Simulation summary

BaCdAu2(CN)6 in Imm2; DFT-r2SCAN; computed band gap 4.20 eV
TiZr$_2$NaF$_{11}$ in C2/m, no. 12; DFT-r2SCAN; computed band gap 0.41 eV
LiFeWO4Cl in P21/m; r2SCAN+U; energy of formation -2.02 eV/atom
NaAl3Ge2O9 in P-3; DFT-r2SCAN; computed least direct gap 4.66 eV
YBC$_3$ in Pbam, no. 55; DFT-PBE; volume 10.1 Å³/atom
OsSnCrO$_6$ in P4$_2$nm, no. 102; DFT-r2SCAN; volume 10.9 Å³/atom
MoTe2 in Pmn21; DFT-HSE06; computed band gap 0.00 eV; vs experiment: MoTe2 (2H, P63/mmc): band gap = 0.88 eV (300 K, infrared measurement at ambient conditions)
HfScRbO$_4$ in P-1, no. 2; DFT-HSE06; net moment 0.00 μB/atom
Mo$_2$Rb$_3$I$_3$Br$_6$ in Cm, no. 8; r2SCAN+rVV10; energy of formation -1.18 eV/atom
Ga$_4$SrBaH$_4$ in P-3m1, no. 164; DFT-r2SCAN; net moment 0.00 μB/atom
Cr$_2$KF$_5$ in P4/mmm, no. 123; DFT-PBE; density 3.57 g/cm³; energy above competing phases 107 meV/atom; cohesive energy 4.27 eV/atom
Bi2CdO6 in P-31m; r2SCAN+rVV10; volume 13.9 Å³/atom; vs experiment: Bi2CdO6 (P321): volume = 13.93 Å³/atom (diffraction)